DFT results

r2SCAN run on Ga₄AlBN₂As₄ (#8) finished: cell volume per atom = 17.3 Å3/atom
SOGGA11 run on InGaZnO4 (R3m), -1% biaxial strain in the (10-10) plane finished: cell volume per atom = 12.0 Å3/atom
SOGGA run on In₃GaPSb₃ (#6) finished: cell volume per atom = 30.3 Å3/atom
rVV10 run on ordered MoTe₀.₅Se₁.₅ (#12) finished: cell volume per atom = 22.8 Å3/atom
OFR2 run on TiVB₄ (#191) finished: cell volume per atom = 8.1 Å3/atom
LDA run on TiPdZnIn (#216) finished: cell volume per atom = 15.7 Å3/atom
r2SCAN run on V4C3 (Cmmm) finished: cell volume per atom = 9.9 Å3/atom
PET-OMAD-S (machine-learned potential) run on TlAlPAs (R3m) finished: cell volume per atom = 24.9 Å3/atom
r2SCAN run on Rb₄Au₄Se₂TeS (#44) finished: cell volume per atom = 33.7 Å3/atom
B1WC run on zinc-blende CdTe (F-43m) finished: cell volume per atom = 34.0 Å3/atom [measured: volume = 34.01 Å³/atom (diffraction)]
PBEsol run on Ti6Mn3TlIn2 (Cmmm) (remark: doubtful: it relaxed to a cell whose proportions differ from the given one's by over 8%) finished: cell volume per atom = 15.7 Å3/atom
PET-OMat-S (machine-learned potential) run on TaNb₃BC₃ (#8) finished: cell volume per atom = 11.1 Å3/atom
r²SCAN+D3(BJ) run on Cs2Ti2O5 (C2/m) finished: cell volume per atom = 17.7 Å3/atom
PBEsol run on Co2AlSi (Immm) finished: cell volume per atom = 10.8 Å3/atom
r2SCAN run on YInO3 (Pnma) finished: cell volume per atom = 12.9 Å3/atom [measured: YInO3 (P63cm): volume = 13.86 Å³/atom (diffraction)]
HSE06 run on NaAgTl₂S₂Se₂ (#5) finished: cell volume per atom = 28.6 Å3/atom
PET-MAD-S 1.6 (machine-learned potential) run on TiGeO₄ (#65), ε_[001] = -0.75%, uniaxial finished: cell volume per atom = 9.9 Å3/atom
PBE0 run on PbHg₂ZnTe₂S₂ (#25) finished: cell volume per atom = 31.2 Å3/atom
PET-OMAD-S (machine-learned potential) run on CdBe2S2Se (Imm2), -0.8% uniaxial strain along [100] finished: cell volume per atom = 17.8 Å3/atom
LDA run on wurtzite MgSe (P63mc), +1.5% uniaxial strain along [1-100] finished: cell volume per atom = 25.4 Å3/atom
PBEsol run on rock-salt CdS (#225), ε_[111] = -1%, uniaxial finished: cell volume per atom = 19.7 Å3/atom [measured: unstrained CdS (F-43m): volume = 24.81 Å³/atom (diffraction)]
r2SCAN run on Sr₂GeO₄ (#11) finished: cell volume per atom = 15.7 Å3/atom
r2SCAN run on La₂PdSi₃ (#25) finished: cell volume per atom = 22.0 Å3/atom
r2SCAN run on PbSi3 (P-4m2) finished: cell volume per atom = 24.3 Å3/atom